Calculated properties

At the rev-vdW-DF2 level, WPtS$_2$Se$_2$ (P3m1, No. 156) (remark: doubtful) shows an electronic DOS in a window of about ±0.2 eV centered on the Fermi energy of 0.176 states/eV per atom.
According to GGA-PBE, BaPbTi$_2$O$_6$ (barium lead titanium oxide) (I4/mmm, No. 139) (using the SrPbTi$_2$O$_6$ cell parameters) has an average nearest-neighbor distance of 2.137 Å and an average of the 12 shortest interatomic distances from the Ba site of 2.792 Å.
According to PET-MAD-S 1.6 (machine-learned potential), bcc silicon (Im$\bar{3}$m, No. 229) has an energy relative to the Pm$\bar{3}$m phase of 261.8 meV/atom.
At the r²SCAN level, Al$_3$NPAs (P3m1, No. 156) shows an average volume per atom of 17.6 Å3/atom.
According to MACE-MPA-0 (machine-learned potential), Al$_4$PAs$_2$Sb (R3m, No. 160) has a lowest zone-centre optic mode frequency (negative when imaginary) of 53.50 1/cm.
According to MACE-MPA-0 (machine-learned potential), Sn$_4$SSe$_3$ (Cc, No. 9) (remark: doubtful: it includes the strain energy of another functional's geometry) has an energy difference ΔE with respect to the Pm ordered configuration of -0.936 meV/atom.
According to AM05, ZnCdGaSc$_3$O$_8$ (R3m, No. 160) has an average electron effective mass of 0.32 mₑ.
At the GGA-PBEsol level, RuV$_2$NbO$_8$ (ruthenium vanadium niobium oxide) (Cm, No. 8) shows an electronic DOS in a window of about ±0.4 eV centered on the Fermi energy of 0.355 states/eV per atom, a DOS spin polarization near E$_F$ of 40.64 % and a highest spin moment of any atom of 0.715 μB.
According to PET-MAD-S 1.6+D3(BJ) (machine-learned potential), PtS2 (P-3m1) (+0.8% biaxial strain in the (0001) plane) (remark: doubtful: it relaxed to a cell whose proportions differ from the given one's by over 8%) has an average volume per atom of 18.6 Å3/atom. Experimentally, unstrained PtS2 (P-3m1) has a volume of 18.26 Å³/atom (diffraction).
According to r²SCAN+rVV10, TiNbN2 (P-6m2) (at 4 GPa) has an electronic DOS in a window of about ±0.2 eV centered on the Fermi energy of 0.448 states/eV per atom and a ⟨v$_F$⟩ of 3.701 10⁵ m/s.
At the LAK level, HfTi$_2$Nb$_2$N$_5$ (hafnium titanium niobium nitride) (R3m, No. 160) (remark: doubtful: it includes the strain energy of another functional's geometry) shows an E$_f$ of -1.50 eV/atom.
According to GGA-PBE, TiVO4 (Cmmm) (+1.5% biaxial strain in the (100) plane) has a net magnetization of 0.17 Bohr magnetons per atom.